crystal; space group; case; theory; remark; result; experiment
hexagonal WAsI; P-6m2, No. 187; -; DFT-LDA; doubtful: it includes the strain energy of another functional's geometry; formation energy from the elements 0.23 eV per atom; -
rhombohedral RuNi3; R-3m, No. 166; -; DFT (r2SCAN); doubtful: it includes the strain energy of another functional's geometry; formation energy from the elements 0.15 eV per atom; -
tetragonal Cd3MnO4; P4/mmm, No. 123; -; DFT (r2SCAN); -; "DOS near EF (about ±0.4 eV) 0.035 states/eV per atom; largest on-site spin moment 4.563 μ_B"; -
VNb3P4; Pmm2; -; PET-OMat-S (machine-learned potential); -; "VRH shear modulus G 112.0 GPa; isotropic Young's modulus in the Voigt–Reuss–Hill (VRH) scheme 276.1 GPa; ν (Hill average) 0.233; polycrystalline longitudinal sound velocity 7.290 km/s; transverse elastic wave velocity in the polycrystal 4.301 km/s; Debye temperature from elastic wave velocities 568.4 K"; -
cubic ordered Sn0.5Si0.5O2; F-43m, No. 216; under 0.5 GPa; DFT (PBEsol); doubtful; hole conductivity effective mass (directional harmonic mean) 2.512 m₀; -
cinnabar-type mercury(II) oxide; -; uniaxial [1-100] strain of +0.75%; r2SCAN+D3(BJ)-ATM; -; volume per atom 16.5 Å^3/atom; unstrained HgO (Imm2): volume = 16.13 Å³/atom (diffraction)
orthorhombic ordered W0.75Mo0.25S2; Imm2, No. 44; -; PBE+D3(BJ); -; "a 3.153 Å; lattice parameter b 24.22 Å; length of lattice vector c 5.461 Å; density ρ 7.198 g cm⁻³; mean nearest-neighbour (NN) spacing 2.404 Å; shortest S–neighbor distance in the first coordination shell 2.399 Å"; -
wurtzite indium arsenide; -; (0001) in-plane biaxial strain of -3%; DFT (PBE); -; "total energy per atom referenced to zero strain 20.04 meV per atom; half-trace of the in-plane stress tensor (compression negative) -3.597 GPa"; -